DFT results

crystal, symmetry, functional, volume [Å³ per atom], observed
Pb4S2SeTe, R3m, GGA-PBE, 29.8, -
bcc indium metal, -, GGA-PBE, 28.0, In (I4/mmm): volume = 26.14 Å³/atom (diffraction)